Computed values

AlVO4 (aluminium orthovanadate) (Cmcm), (110) slab, 9.1 Å thick film by r2SCAN-L => theoretical lowest direct bandgap 1.229 eV
KHSe3 (P-1) by HISS => theoretical lowest direct bandgap 2.069 eV
MgGeN2 (magnesium germanium nitride) (I-42d) by HSE06 => theoretical lowest direct bandgap 3.996 eV, hole effective mass (harmonic mean over directions) 0.580 m_e [lab value: MgGeN2 (Pna21): band gap 4.28 eV (film, optical transmittance)]
Sr2Au2PAs (P-6m2), (11-20) slab, 8.8 Å thick film by sX-LDA => theoretical lowest direct bandgap 0.739 eV
Cd3HgO4 (Pmn21), (010) slab, 12.7 Å thick film by r2SCAN+D3(BJ)-ATM => theoretical lowest direct bandgap 0.307 eV
Al2GaB3N6 (P31m) by LDA => theoretical lowest direct bandgap 4.082 eV
CsCN4O2 (P-1) by HSE06 => theoretical lowest direct bandgap 2.700 eV
K2NaIrH6 (Fm-3m), (110) slab, 11.3 Å thick film by HSE06 => theoretical lowest direct bandgap 3.273 eV
orthorhombic silicon diarsenide, two-dimensional crystal, 2-layer-thick film by HSE06+D3 => theoretical lowest direct bandgap 1.889 eV
ZrF4 (zirconium(IV) fluoride) (Ccce), two-dimensional crystal, 3-layer-thick film by LDA => theoretical lowest direct bandgap 5.584 eV
LaZnPS (R-3m), (11-20) slab, 4.3 Å thick film by HSE06 => theoretical lowest direct bandgap 2.577 eV
LaCoO3 (Pnma), (100) surface, 5.3 Å film by HSE06 => theoretical lowest direct bandgap 2.716 eV [lab value: bulk LaCoO3 (R-3c): band gap 0.3 eV (at an unstated temperature, by optical conductivity)]
Ba2MgB2S6 (C2/m) by r2SCAN => theoretical lowest direct bandgap 2.199 eV
Ba2InO3Br (P4/nmm), (100) slab, 4.2 Å thick film by r2SCAN => theoretical lowest direct bandgap 2.285 eV
GaNbO4 (gallium orthoniobate) (P2/c), (001) slab, 4.9 Å thick film by HSE06 => theoretical lowest direct bandgap 4.329 eV
Sr2SbBr, (001) surface slab, approximately 10 Å thick, {100} in cubic notation, with arsenic replacing the outermost antimony by GW (G0W0@r2SCAN) => theoretical lowest direct bandgap 2.444 eV
RbNa5As2 (Immm), (010) slab, 4.5 Å thick film by sX-LDA => theoretical lowest direct bandgap 0.597 eV
Sc3GaN4 (C2/m), (010) surface, 6.2 Å film by HSE06 => theoretical lowest direct bandgap 2.551 eV
YAgS2 (C2/m) by WC => theoretical lowest direct bandgap 1.952 eV
CsCaI3 (caesium calcium iodide) (R-3c) by EV93 => theoretical lowest direct bandgap 4.285 eV
BaBePH (P3m1), (11-20) slab, 9.9 Å thick film by HISS => theoretical lowest direct bandgap 2.554 eV
Ba2ZnAsSb (P21/m), (010) slab, 11.5 Å thick film by HISS => theoretical lowest direct bandgap 1.349 eV
In3Ga2AsSb4 (Cm), (010) slab, 4.4 Å thick film by HSE06 => theoretical lowest direct bandgap 1.889 eV
marcasite-type osmium ditelluride, (010) slab, 16.0 Å thick film by HSE06 => theoretical lowest direct bandgap 0.591 eV